Calculated properties

orthorhombic InAlAsSb (space group Pmmn)
functional: PBEsol
lattice constant a: 4.997 Å
lattice constant b: 5.629 Å
lattice constant c: 6.357 Å

β-WSi2, Al_Si defect, 1/18 substitution
functional: r2SCAN
lattice constant a: 4.602 Å
lattice constant c: 6.585 Å
mean distance from the doped site to its 10 nearest neighbours: 2.636 Å
change in volume per atom: 0.610 %

tetragonal MgCd2Zn2O5 (space group I-4m2), Al_Zn defect, 1/10 substitution
functional: r2SCAN
lattice constant a: 3.325 Å
lattice constant c: 24.21 Å
mean distance from the doped site to its 4 nearest neighbours: 1.792 Å
change in volume per atom: -0.364 %

hexagonal LaYO3 (space group P-6m2), Ba_La defect, 1/6 substitution
functional: r2SCAN
lattice constant a: 6.204 Å
lattice constant c: 3.167 Å
mean distance from the doped site to its 6 nearest neighbours: 2.584 Å
change in volume per atom: 2.085 %

orthorhombic InGa2N3 (space group Pmn21)
functional: r2SCAN
lattice constant a: 3.289 Å
lattice constant b: 10.01 Å
lattice constant c: 4.634 Å

monoclinic Y2IrSi2 (space group C2/m), Ag_Ir defect, 1/6 substitution
functional: r2SCAN
lattice constant a: 10.58 Å
lattice constant b: 4.229 Å
lattice constant c: 10.08 Å
mean distance from the doped site to its 4 nearest neighbours: 2.617 Å
change in volume per atom: 0.854 %

orthorhombic CuHg2GaSe4 (space group Fmm2)
functional: r2SCAN
lattice constant a: 8.250 Å
lattice constant b: 8.253 Å
lattice constant c: 12.00 Å
density: 6.913 g/cm³
mean distance to the nearest neighbour: 2.493 Å
mean distance from Hg to its 4 nearest neighbours: 2.673 Å

monoclinic HfTa3V4C8 (space group Pm), W_V defect (site 2 of 4), 1/8 substitution
functional: r2SCAN
lattice constant a: 5.357 Å
lattice constant b: 3.084 Å
lattice constant c: 10.15 Å
mean distance from the doped site to its 6 nearest neighbours: 2.167 Å
change in volume per atom: 0.865 %

Ge2Bi2Te5 (space group R3m), Mg substituting for Bi (site 1 of 2), 12.5% Mg
functional: r2SCAN+rVV10
lattice constant a: 4.241 Å
lattice constant c: 53.88 Å
mean distance from the doped site to its 6 nearest neighbours: 2.985 Å
change in volume per atom: -1.825 %

hexagonal HfZrSn (space group P-62m)
functional: r2SCAN
lattice constant a: 7.737 Å
lattice constant c: 3.919 Å
density: 9.525 g/cm³
mean distance to the nearest neighbour: 2.916 Å
shortest distance between two atoms: 2.808 Å

orthorhombic La3IrO7 (space group Cmcm)
functional: r2SCAN
lattice constant a: 11.25 Å
lattice constant b: 7.449 Å
lattice constant c: 7.616 Å
experiment: a = 11.21, b = 7.498, c = 7.611 Å (single crystal, single-crystal X-ray diffraction, on the paper's own axes)

rhombohedral Co4PtNi3 (space group R3m)
functional: PBEsol
lattice constant a: 2.531 Å
lattice constant c: 48.58 Å
density: 11.22 g/cm³
mean distance to the nearest neighbour: 2.446 Å
shortest distance between two atoms: 2.422 Å

monoclinic Sn3Ge2 (space group Cm)
functional: PBEsol
lattice constant a: 10.81 Å
lattice constant b: 5.351 Å
lattice constant c: 8.421 Å
β of the conventional cell: 105.3 °

Cu2HgSnS4 (space group Fmm2)
functional: r2SCAN
lattice constant a: 7.906 Å
lattice constant b: 7.914 Å
lattice constant c: 10.92 Å
density: 5.588 g/cm³
mean distance to the nearest neighbour: 2.358 Å
mean distance from Sn to its 4 nearest neighbours: 2.442 Å
experiment: Cu2HgSnS4 (tetragonal, I-42m): density = 5.66 g/cm³ (from X-ray cell)

BaSrGa4O8 (space group Imm2)
functional: r2SCAN
lattice constant a: 8.447 Å
lattice constant b: 9.283 Å
lattice constant c: 5.237 Å

tetragonal NiIn2Te4 (space group I-4), Cu_Ni defect, 1/5 substitution
functional: r2SCAN
lattice constant a: 6.056 Å
lattice constant c: 12.31 Å
mean distance from the doped site to its 4 nearest neighbours: 2.574 Å
change in volume per atom: 0.484 %